With r²SCAN, we obtain for Sc2FeNi4AlB2 (space group P4/mbm) a maximum on-site magnetic moment of 0.83 Bohr magnetons, a μ_0M_s of 0.00 T, a magnitude of the spin polarisation of the Fermi-level density of states of 0.00 % and an energy gain of the FM state over the most stable alternative spin configuration of -4 meV per magnetic atom. Calculations on tetragonal Pd2O(SO4) (space group I41/a) with r2SCAN+rVV10 yield an E_form of -1.0 eV/atom. With r²SCAN, we obtain for orthorhombic In2WO6 (space group Pbcn) (non-spin-polarized) a cell volume per atom of 12 Å³/atom. Calculations on NaRu(OH)6 (space group R-3) with r2SCAN+rVV10 yield an E_form of -1.2 eV/atom. Calculations on tetragonal ScTaCo4Al2 (space group P4/mmm) with r²SCAN yield a mass per unit volume of 8.11 g/cm3, a decomposition energy (negative if stable) of -34 meV/atom, an E_coh of 5.25 eV/atom and a DOS at EF of 0.21 per eV per atom. Calculations on spinel Cu2GeO4 (space group I41/amd) with r2SCAN+U yield a maximum on-site magnetic moment of 0.71 Bohr magnetons, a μ_0M_s of 0.00 T and an energy gain of the FM state over the most stable alternative spin configuration of -13.3 meV per magnetic atom. Experimentally, it has an ordered moment of 0.89 μB (for Cu, 2 K, neutron powder diffraction). With GGA-PBEsol, we obtain for tetragonal VFe(111) (space group I4/mcm) a work function Φ of 4.4 eV. Calculations on LiTcO4 (space group F-43m) with HSE yield a theoretical direct band gap of 5.22 eV.